DFT results

| compound | symmetry | functional | result | expt. |
|---|---|---|---|---|
| rock-salt SrO | Fm-3m | revPBE+D3 | ω_TO(Γ) 206 cm⁻¹ | zone-centre TO phonon 227 cm⁻¹ |
| tetragonal CsAuI₃ perovskite | - | optB88-vdW | a 8.283 angstrom; c-axis lattice parameter 12.050 angstrom | a = 8.285, c = 12.085 Å (tetragonal distorted perovskite, single crystal, 298 K, single-crystal X-ray diffraction) |
| Sc₃CrO₆ | R3̄, No. 148 | B3LYP | formation energy from the elements -3.6 eV atom⁻¹ | - |
| NiSO₄ | Cmcm, No. 63 | MS2 | atomic volume 11 Å^3/atom | volume 10.68 Å³/atom (diffraction) |